First-principles data

AgZn2BO4 in I-42m; r2SCAN meta-GGA; electronic dielectric permittivity ε_el (r2SCAN meta-GGA) 4.29
Li2Mg2Ag5 in I4/mmm, (107) surface; r2SCAN meta-GGA; γ_surf 0.87 J/m^2
TlAg3Cu4Al8Te16 in I-4, #82, (100) slab; r2SCAN meta-GGA; γ_surf 0.34 J/m^2
Ba3Sr2Ta4O15 in P-3m1, #164, (0001) slab; r2SCAN meta-GGA; γ_surf 0.91 J/m^2
BaMg2 in P6_3/mmc, #194, (10-10) slab; r2SCAN meta-GGA; γ_surf 0.48 J/m^2
CaScBi in I4/mmm, #139; revTPSS; calculated VBM–CBM gap 0.00 eV
FeMo7(P2O7)8 in P-1, #2; r²SCAN+U (remark: the magnetic order is undecided); total magnetic moment per atom 0.10 Bohr magnetons per atom
Cu6Sn5 in C2/c, (31-4) surface; r2SCAN meta-GGA; work function 4.51 eV
SrNiGe in Pnma, #62, (101) slab, spin-restricted; r2SCAN meta-GGA; work function 2.25 eV
SrGaH5 in Pnma, #62; r2SCAN meta-GGA; formation enthalpy -0.30 eV per atom
Ba24RuMo7O48 in P-1, #2; r2SCAN meta-GGA (remark: the magnetic order is undecided); maximum local magnetic moment 1.00 μB; magnetic polarization J 0.02 T; lowest energy among non-FM spin configurations, referenced to FM 0.0 meV per magnetic atom
thortveitite-type Co2P2O7; r2SCAN meta-GGA; volume per atom 10.8 Å³ per atom; vs measured: volume = 11.36 Å³/atom (298 K, diffraction)